Computed values

lithium carbide LiC (space group Immm), C_i^{0}, 32-atom supercell; HSE06@PBE; calculated widest DOS gap near the Fermi level E_F 2.220 eV; calculated energy gap between occupied and unoccupied states 2.220 eV
Mg3Zn2O5 (space group R-3m), Ga substituting for Zn, 1 in 8; DFT (PBE); calculated widest DOS gap near the Fermi level E_F 2.213 eV; calculated energy gap between occupied and unoccupied states 0.000 eV
Al3As2Sb (space group Imm2); HSE06@PBE; calculated widest DOS gap near the Fermi level E_F 1.626 eV; calculated energy gap between occupied and unoccupied states 1.626 eV
Bi2InSbTe6, Zr substituting for Bi (site 1 of 2) in a sheet, 1 in 4; DFT (PBEsol); calculated widest DOS gap near the Fermi level E_F 0.216 eV; calculated energy gap between occupied and unoccupied states 0.000 eV
Mo2S3Se (space group P-3m1), Te substituting for Se, 1 in 6; HSE06@PBE; calculated widest DOS gap near the Fermi level E_F 0.759 eV; calculated energy gap between occupied and unoccupied states 0.759 eV; vs expt.: Mo2S3Se (alloy, P63/mmc): optical gap = 1.79 eV (1 layer, photoluminescence)
GaAl3N4 (space group Pm), C substituting for N (site 2 of 4), 1 in 16; HSEsol; calculated widest DOS gap near the Fermi level E_F 3.057 eV; calculated energy gap between occupied and unoccupied states 1.219 eV; total spin magnetic moment of the cell 1 μ_B; largest on-site spin moment 0.334 μ_B; vs expt.: GaAl3N4 (alloy, P63mc): band gap = 5.2 eV (film, doped, 295 K, photoluminescence)
Al2InGaO6 (space group P-3m1); HSEsol; calculated widest DOS gap near the Fermi level E_F 4.534 eV; calculated energy gap between occupied and unoccupied states 4.534 eV
lithium tantalum niobium oxide Li2TaNbO6 (space group R3); HSE06@PBE; calculated widest DOS gap near the Fermi level E_F 5.471 eV; calculated energy gap between occupied and unoccupied states 5.471 eV
lead zirconium titanium oxide Pb3ZrTi2O9 (space group Pm), V_Pb^{0} (6-fold site), 30-atom supercell; HSEsol (remark: doubtful); calculated widest DOS gap near the Fermi level E_F 1.698 eV
indium monoarsenide (space group P3m1); HSE06+D3(BJ); calculated widest DOS gap near the Fermi level E_F 0.605 eV; calculated energy gap between occupied and unoccupied states 0.605 eV; vs expt.: InAs (F-43m): band gap = 0.42 eV (at 2 K, by photoluminescence, on a single crystal)
ordered In0.25Ga0.75N (space group P3m1), Si_Ga (site 1 of 3), on 1 of 12 sublattice sites; DFT (PBEsol); calculated widest DOS gap near the Fermi level E_F 0.716 eV; calculated energy gap between occupied and unoccupied states 0.000 eV; vs expt.: In0.25Ga0.75N (alloy, wurtzite, P63mc): band gap = 2.71 eV (film, spectroscopic ellipsometry)
BaZnBO3F (space group P-6); HSE06@PBE; calculated widest DOS gap near the Fermi level E_F 5.375 eV; calculated energy gap between occupied and unoccupied states 5.375 eV; vs expt.: optical gap = 5.56 eV (UV cut-off)
strontium gallium nitride Sr6GaN5 (space group P63/mcm); hybrid DFT (HSE06) (remark: doubtful); calculated widest DOS gap near the Fermi level E_F 1.169 eV
indium gallium nitride InGa2N3 (space group P63mc); DFT (r2SCAN); calculated widest DOS gap near the Fermi level E_F 0.939 eV; calculated energy gap between occupied and unoccupied states 0.939 eV
ordered Hf0.5Zr0.5S2 (space group P-3m1), (0001) biaxial strain, ε_∥ = +1.5%; HSE03; calculated widest DOS gap near the Fermi level E_F 1.353 eV; calculated energy gap between occupied and unoccupied states 1.353 eV
calcium magnesium iron hydride CaMgFeH6 (space group F-43m); DFT (r2SCAN); calculated widest DOS gap near the Fermi level E_F 2.170 eV; calculated energy gap between occupied and unoccupied states 2.170 eV
indium gallium aluminum oxide InGa2AlO6 (space group Cm); HSE06@PBE; calculated widest DOS gap near the Fermi level E_F 3.776 eV; calculated energy gap between occupied and unoccupied states 3.776 eV
TiGe3O8 (space group Cmmm); DFT (r2SCAN); calculated widest DOS gap near the Fermi level E_F 2.061 eV; calculated energy gap between occupied and unoccupied states 2.061 eV
cotunnite-type tin dichloride, Al_Sn, with 12.5% aluminum; rev-vdW-DF2; calculated widest DOS gap near the Fermi level E_F 1.704 eV; calculated energy gap between occupied and unoccupied states 0.335 eV; vs expt.: undoped SnCl2 (Pnma): band gap = 3.9 eV (300 K, diffuse reflectance)
magnesium zinc cadmium oxide Mg2ZnCd3O6 (space group Cm), Ag_Cd (site 2 of 3), on 1 of 6 sublattice sites; DFT (PBEsol); calculated widest DOS gap near the Fermi level E_F 0.211 eV; calculated energy gap between occupied and unoccupied states 0.000 eV
AlCu2GaO4 (space group P-3m1), Hg substituting for Ga, 1 in 4; DFT (r2SCAN); calculated widest DOS gap near the Fermi level E_F 1.171 eV; calculated energy gap between occupied and unoccupied states 0.000 eV; vs expt.: undoped CuAl0.5Ga0.5O2 (alloy, R-3m): band gap = 2.84 eV (optical absorption)
BeZn2S2Te (space group Imm2), neutral Zn vacancy (next to 4 S), 30-atom cell; DFT (r2SCAN); calculated widest DOS gap near the Fermi level E_F 2.166 eV; calculated energy gap between occupied and unoccupied states 0.000 eV
thorium titanate (space group C2/c), Th_Ti^{0}, 36-atom supercell; HSEsol; calculated widest DOS gap near the Fermi level E_F 4.517 eV; calculated energy gap between occupied and unoccupied states 4.517 eV
cubic strontium disilicide; PBE0+D3(BJ); calculated widest DOS gap near the Fermi level E_F 0.692 eV; calculated energy gap between occupied and unoccupied states 0.692 eV; vs expt.: band gap = 0.04 eV (infrared optical conductivity)